Simulation summary

orthorhombic B7N3P3As in Imm2 by HSE06 -> calculated smallest direct gap 1.204 eV
RbKNaSb in P63mc by PBEsol -> calculated smallest direct gap 0.378 eV
C10H12P2O8S2 in P-1 by HSE06+D3(BJ) -> calculated smallest direct gap 4.321 eV
hexagonal AuYO2 in P6_3/mmc by r2SCAN -> calculated smallest direct gap 3.083 eV
Hf2Sn3S2Se8 in P3m1, +1.5% biaxial strain in the (0001) plane by HSE06+D3 -> calculated smallest direct gap 1.720 eV, energy relative to the unstrained cell 5.316 meV/atom, mean in-plane stress, positive in tension 2.020 GPa
cubic WCaBa2O6 by HSE06 -> calculated smallest direct gap 3.922 eV [observed: WCaBa2O6 (I4/m): band gap 3.6 eV (powder, diffuse reflectance)]
rhombohedral ScSiSe3 in R-3 by r2SCANh -> calculated smallest direct gap 2.202 eV
rhombohedral BiCa2SbO6 in R-3 by HSE06 -> calculated smallest direct gap 4.198 eV, median energy of the optical transitions 8.860 eV
C9H14I6N2O4 in P21 by rVV10 -> calculated smallest direct gap 2.019 eV
tetragonal ordered Cd0.5Hg0.5SiP2 in I-4, on the lattice of MgHgSi2P4 by HISS -> calculated smallest direct gap 2.156 eV, hole mass (harmonic mean over directions) 0.302 m_e
hexagonal Na3Ba3As2Bi in P-62m, at 3 GPa by TPSSh -> calculated smallest direct gap 1.288 eV
orthorhombic PbCO3 in Pmmn by RS-DDH -> calculated smallest direct gap 5.574 eV [observed: PbCO3 (Pnma): band gap 4.4 eV]
tetragonal ScN in P4_2/mnm, on the lattice of GaN by HSE06 -> calculated smallest direct gap 2.794 eV, hole mass (harmonic mean over directions) 1.380 m_e [observed: unstrained ScN (rock-salt, Fm-3m): smallest direct gap 2.1 eV]
triclinic Sn4SiCGe4 in P1, at 4 GPa by HSE06 -> calculated smallest direct gap 0.840 eV
orthorhombic Hg3PbSeTe3 in Pmm2, on the lattice of PbCd3SeTe3 by PBEsol+D3(BJ) -> calculated smallest direct gap 0.822 eV
orthorhombic InBiCa2S5 in Cmc2_1, at 6 GPa by PBE0-1/3 -> calculated smallest direct gap 3.876 eV